Calculated properties

formula & symmetry & system & functional & remark & result & experimental value \\
\hline
Pd2GeSi & P21 & - & vdW-DF-cx & - & DOS near EF (about ±0.2 eV) 0.291 states/eV per atom & - \\
h-magnesium oxide & P63/mmc & uniaxial [0001] strain of +2.25%, laterally clamped & rigid-ion Morse (force field) & - & strain energy 3.957 meV/atom; tension-positive uniaxial stress 4.754 GPa & - \\
Mo2STe3 & P3m1 & - & rev-vdW-DF2 & - & lattice constant a 3.438 angstrom; unit-cell parameter c 13.61 angstrom; volumetric mass density 7.231 g/cc; mean distance to the closest neighbouring atom 2.632 angstrom; shortest Mo–neighbor distance in the first coordination shell 2.458 angstrom; maximum distance from Mo to its first-shell neighbors 2.734 angstrom & - \\
LaP5 & P21/m & -1.5% biaxial strain in the (001) plane & DFT-PBEsol & doubtful: this method may have relaxed the cell to another structure than the given one & lattice constant a 4.562 angstrom; cell parameter along the b axis 9.464 angstrom; unit-cell parameter c 5.671 angstrom; volumetric mass density 4.212 g/cc; mean distance to the closest neighbouring atom 2.313 angstrom; shortest La–neighbor distance in the first coordination shell 2.885 angstrom & LaP5 (P21/m): a = 4.885, b = 9.673, c = 5.577 Å (diffraction, on the paper's own axes) \\
MgZnHf2O6 & R3 & - & MACE-MPA-0 (machine-learned potential) & - & compression modulus 149 GPa & - \\
β-strontium cyanamide & R-3m & - & optB88-vdW & - & me* 0.59 m₀ & - \\
Ti2P2As3I3 & Cm & - & PBE+D3(BJ) & - & DOS near EF (about ±0.2 eV) 0.414 states/eV per atom & - \\
Al5GaN4As2 & P31m & - & SevenNet-0 (machine-learned potential) & without LO-TO splitting & highest phonon wavenumber at q = 0 (without LO–TO splitting) 606 cm^-1 & - \\